First-principles data

CCuNS in Pbca was studied in r²SCAN, where its a-axis length equals 6.573 Å, its lattice constant b equals 10.957 Å and its c-axis lattice parameter equals 7.131 Å. Experimentally, it has a = 6.662, b = 10.994, c = 7.224 Å (diffraction, on the paper's own axes).